monoclinic Mg$_2$Cd$_3$ZnO$_6$ (space group P2/m), -1.5% uniaxial strain parallel to [010] by PBEsol (remark: doubtful: the gap is so narrow that the bands may be inverted) -> reciprocal of the direction-averaged inverse hole effective mass 0.764 m_0
orthorhombic Sn$_4$S$_3$Se (space group Amm2), under 3 GPa by evGW0@r2SCAN -> theoretical energy gap 0.2 eV [measured: SnS0.75Se0.25 (alloy, orthorhombic, Pnma): smallest direct gap 1.2 eV (film, UV-Vis transmission)]
C14H24N2NiO15P4 (space group C2/c), at 1 GPa by rVV10 -> magnetic moment per atom 0.0 μB/atom
hexagonal Pd$_5$Pt (space group P$\bar{6}$2m) by HSEsol -> theoretical energy gap 0.0 eV
monoclinic Mo$_3$VS$_2$Se$_6$ (space group Pm), -2.4% (001) biaxial strain by r2SCAN+D3(BJ) -> volume per atom 19 Å³ per atom
monoclinic Ga$_2$SnGeO$_7$ (space group Cm), in the In$_2$SnGeO$_7$ lattice by r2SCANh -> theoretical direct band gap 2.540 eV
tetragonal Rb$_2$CdPbTe$_4$ (space group I$\bar{4}$2m) by HSE06 -> theoretical energy gap 0.7 eV
trigonal Pt$_3$Co$_5$Pd$_2$ (space group P3m1) by PET-OMat-S (machine-learned potential) (remark: without LO-TO splitting) -> highest-frequency Γ mode without LO–TO splitting 280 1/cm
TiCo2CuAlGa (space group Pmm2), Pmm2 order with 50% unlike pairs by r2SCAN -> lattice parameter a 2.908 Å, unit-cell parameter b 4.094 Å, lattice parameter c 12.46 Å, mass per unit volume 7.300 g/cm3, mean NN distance 2.476 Å
V7Pd9 (space group I4/mmm) by PBEsol (remark: without LO-TO splitting) -> highest-frequency Γ mode without LO–TO splitting 265 1/cm
Ga2AlAs3 (space group Cmc21) by AM05 -> theoretical energy gap 0.9 eV
orthorhombic Ti$_3$HfC$_4$ (space group Cmmm), -2% (001) biaxial strain by r2SCAN -> volume per atom 10 Å³ per atom
tetragonal EuMgAl$_3$ (space group I$\bar{4}$m2) by PBEsol -> stiffness matrix element C13 33.19 GPa, stiffness matrix element C33 118.0 GPa, stiffness matrix element C44 47.10 GPa, maximum local spin moment 6.806 μB, Poisson's ratio (Voigt–Reuss–Hill average) 0.213, longitudinal sound speed in the polycrystalline material 5.244 km/s
cubic LiZrNiIn (space group P$\bar{4}$3m) by PBEsol -> volume per atom 16 Å³ per atom
trigonal boron monosulfide (space group P$\bar{3}$m1) by HSE06+D3(BJ) -> theoretical energy gap 3.0 eV [measured: BS (rhombohedral layered r-BS, R-3m): band gap 3.1 eV (powder, 300 K, UV-visible absorption spectroscopy)]
CsNa2Bi (space group R-3m) by r2SCAN -> lowest optical phonon frequency at Γ (imaginary shown as negative) 30.89 1/cm
tetragonal Ba$_2$Au$_2$STeF$_2$ (space group P4mm) by PBEsol -> ΔE$_f$ -1.9 eV/atom
orthorhombic TaNbMn (space group Imma), ↑↓↑↓ spin stacking of (100) planes by PBEsol -> mass per unit volume 11.79 g/cm3, mean NN distance 2.607 Å
orthorhombic LuVAsO (space group Pmma) by WC -> maximum local spin moment 2.349 μB
monoclinic MgBeZn$_4$S$_6$ (space group Cm), +1% uniaxial strain parallel to [100] by HSE06 -> volume per atom 19 Å³ per atom
bcc niobium, -3% uniaxial strain parallel to [001] by PBEsol+SOC -> volume per atom 18 Å³ per atom [measured: unstrained Nb (Im-3m): volume 18.07 Å³/atom (diffraction)]
trigonal RuRhCo (space group P3m1) by PBEsol -> volume per atom 13 Å³ per atom
zircon-type lutetium orthovanadate (space group I4$_1$/amd), -1.5% (001) biaxial strain by LAK -> theoretical direct band gap 3.502 eV [measured: unstrained LuVO4 (I41/amd): band gap 3.76 eV (optical absorption)]
NbMn2S6 (space group C2/m) by PBEsol+DMFT -> largest persistent d-electron local moment in the paramagnet 3.152 μB, maximum equal-time d-shell moment 3.404 μB
monoclinic Li$_2$CdSiS$_2$Se$_2$ (space group Pm) by PBEsol -> reciprocal of the direction-averaged inverse hole effective mass 0.761 m_0, median energy of optical transitions 5.867 eV, energy relative to the ordered Fmm2 structure 0.731 meV/atom
trigonal Ni$_3$CuAl$_6$ (space group P3m1) by HSE06 (remark: doubtful: it includes the strain energy of another functional's geometry) -> ΔE$_f$ -0.6 eV/atom
monoclinic Na$_2$N$_2$F (space group C2/m) by PET-MAD-S 1.6 (machine-learned potential) (remark: without LO-TO splitting) -> highest-frequency Γ mode without LO–TO splitting 1934 1/cm
MnP-type molybdenum monoarsenide by r2SCAN -> volume per atom 16 Å³ per atom
tetragonal Sr$_4$Al$_5$La (space group P4/mmm) by HSE06 -> volume per atom 30 Å³ per atom
tetragonal Ag$_5$Cu (space group P4/mmm) by MACE-MPA-0 (machine-learned potential) -> volume per atom 17 Å³ per atom
rhombohedral Mg$_2$LaTaO$_6$ (space group R3) by PBEsol -> theoretical energy gap 4.2 eV
tetragonal ScCu$_2$Co (space group P4/mmm), in the ScIr$_2$Co lattice by PBEsol -> theoretical energy gap 0.0 eV